Computed values

When SnSi₁₁ (Cm, monoclinic) (-0.75% [001] uniaxial strain) is calculated with PBE0@PBE, the theoretical lowest direct bandgap is 1.663 eV.
When ordered Sn₀.₂₅Ge₀.₇₅S (Pm, monoclinic) is calculated with HSE06@PBE, the theoretical lowest direct bandgap is 1.844 eV. When Sn0.25Ge0.75S (Pnma) is measured, the smallest direct gap is 1.43 eV (nanostructure, diffuse reflectance).
When ordered MgTe₀.₂₅Se₀.₇₅ (P4̄3m, cubic) is calculated with HSE06@PBE, the theoretical lowest direct bandgap is 2.954 eV.
We ran PBEsol on ThCN (C2/m) (-2% biaxial strain in the (100) plane) and found that its theoretical lowest direct bandgap is 1.388 eV.